Crystal, Space group, System, Theory, Calculated energy band gap [eV], expt.
Se1 Sn1, "P2_1/m, #11", "-3% [100] uniaxial strain, lateral dimensions fixed", vdW-DF-C09, 0.28, "unstrained Se1 Sn1 (phase not stated): band gap 0.9 eV (indirect, bulk)"
Cd1 Cu1 Na1 S2, "P3m1, #156", under 4.5 GPa, r2SCAN, 0.67, -
Br1 Cl1 In2 Te2, "Cm, #8", -, r²SCAN+D3(BJ), 1.48, -
β-TeO2, -, "-4.5% (001) biaxial strain, out-of-plane dimension fixed", RS-DDH, 3.50, unstrained TeO2 (Pbca): optical gap 3.7 eV (optical absorption)
AlIn5As6, P31m, on the lattice of AlIn5Sb6, HSE06, 0.00, -
Ga2 Nb1 V2, "P4/mbm, #127", [110] axis strained uniaxially by -1.6%, HSE06, 0.00, -
Hf1 S8 Sn2 V1, "P3m1, #156", +1% (0001) biaxial strain, LDA, 0.00, -
NaLi2AcP2, P-3m1, -, HSE06, 1.48, -
Fe2 Mn5, "Immm, #71", -, PBEsol+DMFT, 0.00, -
Au3 V1, "Pm-3m, #221", -, HSE06, 0.00, -
Cl6 W1, "R-3, #148", -, rev-vdW-DF2, 1.57, -
Cr1 F1 Te2, "R-3m, #166", -, PBEsol, 0.00, -
C4 Ge3, "C2/m, #12", -, HSE06, 1.52, -
C5H9NO3S, "P1, #1", -, HSE06+D3, 5.59, -
Lu2 Nb1 O7 Sc1, "Cmcm, #63", -, HSE06, 4.26, -
Rb2MoOCl5, I4mm, -, r2SCAN, 1.43, -